Within AM05, NiSn in Pmmn is found to have a V/N of 16.2 Å³ per atom. In the lab, NiSn (P63/mmc) shows a volume of 18.18 Å³/atom (diffraction).

Within DFT-r2SCAN, Co4CuAgAl2 in No. 65 (+4.5% (001) biaxial strain) is found to have a V/N of 13.4 Å³ per atom.

ordered In0.2Ga0.6Al0.2As0.4Sb0.6 in No. 8 (at a pressure of 3 GPa) was studied in DFT-PBEsol, where its V/N equals 25.9 Å³ per atom.

Within MS-PBEl, MgSc2Pd3 in P4/mmm (at 2.5 GPa) is found to have a V/N of 17.0 Å³ per atom.

PdGaSn in No. 216 was studied in DFT-PBEsol, where its V/N equals 19.7 Å³ per atom.

LaAgCdP2 in No. 156 was studied in SCAN, where its V/N equals 22.4 Å³ per atom.

Within EAM (force field), CoPt2Cu in No. 123 is found to have a V/N of 12.9 Å³ per atom.

Within DFT-PBEsol, scandium antimonide in No. 194 (at a pressure of 2 GPa) is found to have a V/N of 24.3 Å³ per atom. When ScSb (Fm-3m) at ambient pressure is measured, the volume is 25.05 Å³/atom (diffraction).

Ba3Mg2CdO6 in No. 5 was studied in DFT-HSE06, where its V/N equals 17.7 Å³ per atom.

Within DFT-PBEsol, Ni2PtAu9 in No. 12 is found to have a V/N of 15.8 Å³ per atom.

Within DFT-r2SCAN, ZnSiPSb in Cc is found to have a V/N of 22.8 Å³ per atom.

Within DFT-HSE06, SrPtSn2Si in No. 107 is found to have a V/N of 23.3 Å³ per atom.